Formula	Symmetry	Method	Remark	Result	measured
Ce₃BiO₄	P4/mmm	r2SCAN meta-GGA	-	maximum local magnetic moment 0.62 μ_B; μ_0M_s 0.00 T; magnitude of the spin polarization at the Fermi level 0.00 %	-
ScV₂O₆	P2₁	r2SCAN+U	the magnetic order is undecided	maximum local magnetic moment 0.79 μ_B; μ_0M_s 0.12 T; energy by which FM order is favored over the best competing order 0.0 meV per magnetic atom	-
SrNb5Se8	C2/m	r2SCAN meta-GGA	the magnetic order is undecided	maximum local magnetic moment 0.18 μ_B; μ_0M_s 0.00 T; magnitude of the spin polarization at the Fermi level 0.00 %; energy by which FM order is favored over the best competing order 0.0 meV per magnetic atom	-
CePtSi2	Cmcm	r2SCAN meta-GGA	-	maximum local magnetic moment 0.87 μ_B; μ_0M_s 0.00 T; magnitude of the spin polarization at the Fermi level 0.00 %; energy by which FM order is favored over the best competing order -7 meV per magnetic atom	ordered moment = 0.45 μB (for Ce, averaged over a spin-density wave, at 0.3 K, by neutron diffraction, on a polycrystal)